Simulation summary

LaCu2Si3 (space group P6/mmm) by GGA-PBEsol → crystallographic density D_x 6.152 g/cm³, mean nearest-neighbour distance 2.578 Å, cell parameter a 5.272 Å, lattice parameter c 3.927 Å, Si-site bond length averaged over the 8 nearest neighbours 2.560 Å
Cs3K2AgSb2 (space group R-3m), -1.5% biaxial strain in the (0001) plane by r²SCAN → E_strain 2.417 meV atom⁻¹, mean in-plane stress (negative in compression) -0.634 GPa
HfZr2Se3Te3 (space group P3m1) by GGA-PBEsol → density of states N(E) averaged over approximately E_F ± 0.2 eV 0.242 states/eV per atom
Au3VTe4 (space group P-43m) by rev-vdW-DF2 (remark: doubtful) → average electron effective mass 1.41 m₀
BaPbO3 (space group R-3) by r²SCAN+rVV10 → formation enthalpy -1.9 eV atom⁻¹
Bi2OS2 (space group P4/nmm) by r²SCAN+D3(BJ) → volume per atom 22 Å3/atom
SrMgAuSiGe (space group C2221) by r²SCAN+SOC → volume per atom 21 Å3/atom
InGa2Al3As6 (space group P3m1) by r²SCAN → lowest q = 0 optical phonon frequency ν_opt (minus sign if imaginary) 35.95 1/cm
wurtzite GaN (space group P63mc) by LAK → calculated band gap 2.5 eV [experiment: band gap 3.4 eV (2H)]
AuCu3-type YTl3 by r²SCAN → bulk elastic modulus 54 GPa
Ti6Nb3NiPd2 (space group Cmmm), +2.25% shear strain between [100] and [001] by r²SCAN (remark: without LO-TO splitting) → highest-frequency Γ mode without LO–TO splitting 265 1/cm
MgZrN2 (space group R-3m), -2% biaxial strain in the (0001) plane by GGA-PBEsol → lowest q = 0 optical phonon frequency ν_opt (minus sign if imaginary) 176.0 1/cm, mean phonon thermal conductivity κ_ph at a temperature of 300 K 23.35 W/(m·K), lattice contribution to the thermal conductivity normal to the c axis at room temperature 27.39 W/(m·K), lattice thermal conductivity κ_L along c at room temperature 15.28 W/(m·K), average lattice thermal conductivity of the isotopically pure crystal at room temperature 24.63 W/(m·K)
LiLaRhSb (space group F-43m) by DFT-LDA → formation enthalpy -0.8 eV atom⁻¹
AuSiAs (space group R3m), -1.5% uniaxial strain along [11-20] by GGA-PBEsol → calculated lowest direct bandgap 1.077 eV
scheelite-type CaMoO4 (space group I41/a), +1% biaxial strain in the (110) plane, other dimensions held by r²SCANh → calculated lowest direct bandgap 4.821 eV [experiment: unstrained CaMoO4 (I41/a): band gap 3.87 eV (powder, optical band gap)]
ordered BaS0.2Se0.8 (space group Immm), +2.4% uniaxial strain along [010] by r²SCAN → ε(0) 14